First-principles data

With PBEsol, we obtain for WMoN₂ (P3̄m1) an electronic density of states near the Fermi level (within about 0.2 eV) of 0.434 states/eV per atom and an avg. Fermi velocity vF of 7.435 10⁵ m/s.

Calculations on Heusler MnCo₂Ge with PBEsol (remark: doubtful) yield an electronic density of states near the Fermi level (within about 0.2 eV) of 0.314 states/eV per atom, an avg. Fermi velocity vF of 5.157 10⁵ m/s and a highest spin moment of any atom of 2.995 μB. In experiments on it, the ordered moment is 3.25 μB (for Mn, XMCD).